Computed values

LDA predicts that Hg4SSeTe2 (P-42m) has a softest optical mode frequency at q = 0 (negative if unstable) of 21.39 cm⁻¹.
When unstrained MgCr2O4 (I41/amd) is measured, the ordered moment is 1.63 μB (for Cr, neutron powder diffraction). LDA predicts that MgCr2O4 (magnesium chromite) (Cmc21) (uniaxial strain ∥ [001]: +1%) has a largest single-site spin moment (m_max) of 2.620 μB.
rev-vdW-DF2 gives Zn5Ge3O8 (Cm) a volume per atom of 12.8 A^3/atom.
When unstrained SnO2 (rutile, P42/mnm) is measured, the highest zone-centre phonon is 776 cm⁻¹ (B2g Raman). MACE-MPA-0 (machine-learned potential) gives rutile SnO2 (P42/mnm) (+1.6% uniaxial strain along [001], other dimensions held) (remark: without LO-TO splitting) an ω_max(Γ) of 691 cm⁻¹.